Computed values

[PBEsol] B4 magnesium oxide, ε = -2.4% along [1-100], all other strain components zero (remark: without LO-TO splitting): highest Γ-point phonon frequency = 553 1/cm [lab value: unstrained MgO (rocksalt, Fm-3m): highest zone-centre phonon 401 cm⁻¹ (powder, IR absorption)]
[SevenNet-0 (machine-learned potential)] orthorhombic TiVO4 [Cmmm]: V/N = 10.5 Å^3/atom
[EAM (force field)] W3Ta [P2/m]: V/N = 16.3 Å^3/atom
[revPBE] cubic ZrC (zirconium carbide) [Fm-3m], keeping the TiC lattice: electronic density of states near the Fermi level (within about 0.2 eV) = 0.125 states/eV per atom, arithmetic mean of the Voigt and Reuss shear moduli = 259.0 GPa, aggregate Young's modulus Y (VRH) = 667.0 GPa, single-crystal elastic constant C11 = 1101 GPa, single-crystal elastic constant C12 = 235.2 GPa, single-crystal elastic constant C44 = 181.2 GPa [lab value: unstrained ZrC (B1, Fm-3m): Young's modulus 400 GPa; unstrained ZrC (cubic, Fm-3m): shear modulus 170 GPa (polycrystal, 293 K)]
[HSE06@PBE] Cd3S2Se [C2/m] (remark: doubtful: the step to a band edge, which was taken from another method's bands, may not hold here): calculated band gap = 0.66 eV
[r2SCAN] cubic AgAs3 [Pm-3m] (remark: doubtful): Fermi-surface average of v_F = 7.098 10⁵ m/s
[PET-OMat-S (machine-learned potential)] hexagonal LaFe3Sn2 [P6/mmm]: single-crystal elastic constant C44 = 44.43 GPa, Poisson's ratio (Voigt–Reuss–Hill average) = 0.239, longitudinal acoustic velocity (polycrystalline average) = 4.230 km/s, shear sound speed (polycrystalline) = 2.476 km/s, θ_D^el = 305.2 K
[HSE06@PBE] K2ClBr [R-3m]: calculated band gap = 5.78 eV
[r2SCAN+rVV10] Ge2Ga2Te5 [P-3m1], +3% biaxial strain in the (0001) plane: calculated band gap = 0.00 eV
[PBEsol] tetragonal NiFe2Co [I4/mmm] (remark: doubtful): electronic density of states near the Fermi level (within about 0.2 eV) = 1.077 states/eV per atom, DOS spin polarization near E_F = -34.35 %
[rev-vdW-DF2] SnWSe4 [P-3m1]: mass per unit volume = 7.332 g/cm^3, mean nearest-neighbor separation = 2.642 Å, cell parameter a = 3.632 Å, c = 12.26 Å, avg. NN distance at the W site (6 neighbors) = 2.599 Å
[r2SCAN] orthorhombic W2MoN3 [Amm2]: mass per unit volume = 13.67 g/cm^3, mean nearest-neighbor separation = 2.168 Å
[PBE+D3(BJ)] trigonal TiMo2NbS8 [P3m1], uniaxial [1-100] strain of -2%: V/N = 17.6 Å^3/atom
[LDA] ZrSSe [P3m1]: V/N = 22.4 Å^3/atom
[r2SCAN] WC-type molybdenum phosphide: V/N = 14.5 Å^3/atom [lab value: volume 14.35 Å³/atom (diffraction)]
[LDA] rock-salt ScN [Fm-3m], +1.5% biaxial strain in the (001) plane: lowest optical phonon frequency at Γ (imaginary shown as negative) = 265.1 1/cm